Simulation summary

Compound  Symmetry  System  Functional  Cell volume per atom [Å³ per atom]  experimental value
orthorhombic MoNb2S8W  Pmm2  +1% biaxial strain parallel to (010)  r2SCAN+D3(BJ)  19.0  -
monoclinic InN4NbSr2  C2/m  -  PET-MAD-S 1.6+D3(BJ) (machine-learned potential)  13.9  -
tetragonal GeHf5N8  I-4  -  PBE  14.7  -
Nb2Mo5  Fmmm  -2% uniaxial strain along [100]  PBEsol  15.7  -
orthorhombic Co4TiW  Pmma  -  PBEsol  11.7  -
α-aluminium  -  P = 8 GPa  PET-MAD-S 1.6 (machine-learned potential)  14.7  Al (Fm-3m) at ambient pressure: volume 16.60 Å³/atom (diffraction)
rhombohedral AsFK4  R-3m  -  PBEsol  29.8  -
Pb2SeTe  Pm  -1.5% biaxial strain in the (010) plane  r2SCAN  31.7  -
rhombohedral CdO6PtSr3  R-3c  -  MACE-MPA-0 (machine-learned potential)  14.8  volume 14.14 Å³/atom (293 K, diffraction)
Sc5AlN6  C2/m  -1% biaxial strain in the (001) plane  SevenNet-0 (machine-learned potential)  10.9  -
orthorhombic AgCuIn  Imm2  P = 3 GPa  PBEsol  16.0  -
hexagonal Mo3N4W  P63mc  P = 2.5 GPa  PET-OMAD-S (machine-learned potential)  9.8  -
tetragonal Au2NiO4  I41/a  -  PBE  12.3  -
rhombohedral Cl6Cs2InLi  R-3m  -1.6% biaxial strain parallel to (0001)  r2SCAN  27.5  unstrained Cl6Cs2InLi (R-3m): volume 28.02 Å³/atom (diffraction)
rhombohedral HfN4Ti2Zr  R3m  -  PET-OMAD-S (machine-learned potential)  10.5  -
trigonal HgSe2Zn  P3m1  -1.6% biaxial strain parallel to (10-10)  Stillinger-Weber (force field)  24.8  -
tetragonal Cr3O10Sr5  I4/mmm  -  PBE+U  13.9  -
orthorhombic AsIn3P2  Imm2  -  PET-MAD-S 1.6 (machine-learned potential)  26.6  -
hexagonal Hf5N6Zr  P-62m  +0.75% uniaxial deformation along [0001]  PBE  11.9  -
orthorhombic AuGaIn2P4  Pmm2  -1.2% biaxial strain parallel to (100)  PET-MAD-S 1.6 (machine-learned potential)  22.8  -
Nb2Se5  C2/m  -  SevenNet-l3i5 (machine-learned potential)  34.8  -
cubic Mg3O4Zn  Pm-3m  P = 15 GPa  rigid-ion Morse (force field)  8.8  -
AlIn5As6  Cm  -2% uniaxial strain along [010]  PBEsol  26.9  -
LuGaAl2O6  R3  -  revPBE+D3(BJ)  10.0  -